First-principles data

Crystal, Symmetry, System, Functional, Remark, Result, measured
cubic perovskite CsCaCl3, Pm-3m, -, BEEF-vdW, -, ΔEf -2.5 eV per atom, -
orthorhombic Ca3GeO, Imma, -, r²SCAN+D3(BJ), -, average volume per atom 20 Å³ per atom, Ca3GeO (Pm-3m): volume 21.14 Å³/atom (diffraction)
stannite Cu2HgGeTe4, I-42m, -, HSE03, -, calculated Eg 0.2 eV, -
ZnCdSn2P3As, P1, "+2% biaxial strain in the (001) plane, other dimensions held", r2SCAN, without LO-TO splitting, ω_max(Γ) 326 1/cm, -
cubic MgSe, F-43m, on the lattice of MgPo, HSE06, without LO-TO splitting, ω_max(Γ) 143 1/cm, -
tetragonal Fe4Al3Si, P4/mmm, -, PET-OMat-S (machine-learned potential), -, ΔEf -0.4 eV per atom, -
B2 NiMn, -, -0.8% uniaxial strain along [110], LDA, -, DOS within ~0.2 eV of EF 0.791 states/eV per atom; mean Fermi velocity ⟨vF⟩ 3.277 10⁵ m/s; spin polarisation of the electronic states near the Fermi level -64.37 %; maximum atom-resolved spin moment 3.343 μ_B, -
tetragonal La2Rh4NiPtB2, I4/mmm, -, PBEsol, -, B0 181 GPa, -
MgCdZn2O4, Cmmm, +2.25% shear strain between [010] and [001], HSE06, -, calculated Eg 2.5 eV, -
tetragonal Hf2Mo, I4/mmm, -, PBEsol, -, average volume per atom 19 Å³ per atom, -
B20 RuSi, -, -, GLLB-SC, -, calculated Eg 0.3 eV, band gap 0.26 eV (electrical transport)
hexagonal CaAuBi, P63mc, -, EV93, -, DOS within ~0.2 eV of EF 0.136 states/eV per atom, -
trigonal SrCuO6I, P312, +1.5% uniaxial strain along [1-100], AM05, -, magnetic moment 0.0 μ_B/atom, -
MgScCu, Cmcm, -, PBEsol, -, average volume per atom 18 Å³ per atom, -
rhombohedral ordered Ga0.75Al0.25P0.25Sb0.75, R3m, -, r²SCAN+D3(BJ)-ATM, -, ΔEf -0.2 eV per atom, -
CsK4CuO2S, P4/mmm, on the lattice of RbK4CuO2S, evGW0@r²SCAN, -, calculated Eg 2.9 eV, -
cubic RaSe, Fm-3m, on the lattice of RaTe, PBEsol, -, mean high-frequency relative permittivity 5.073; directionally averaged long-wavelength refractive index 2.252; Δn (ne − no) 0.000, -
tetragonal BaPbF4, P4/mmm, -, PBEsol, -, electron effective mass 0.51 m₀, -
orthorhombic MgPd5, Cmmm, at 4.5 GPa, vdW-DF-cx, -, average volume per atom 14 Å³ per atom, -
tetragonal IrRh2Pt, I-4m2, -, HSE06, doubtful: it includes the strain energy of another functional's geometry, ΔEf 0.0 eV per atom, -
monoclinic ordered In0.2Ga0.6Al0.2P, Cm, -, PET-OMat-S (machine-learned potential), -, B0 73 GPa, -
tetragonal Cs2GeF2Cl4, I4/mmm, at 4 GPa, HSE06, -, calculated minimum vertical band gap 4.089 eV, -
TaCo2As2, P-3m1, -, r2SCAN, without LO-TO splitting, ω_max(Γ) 316 1/cm, -
TiVMoCo, F-43m, -, MACE-MPA-0 (machine-learned potential), -, average volume per atom 14 Å³ per atom, -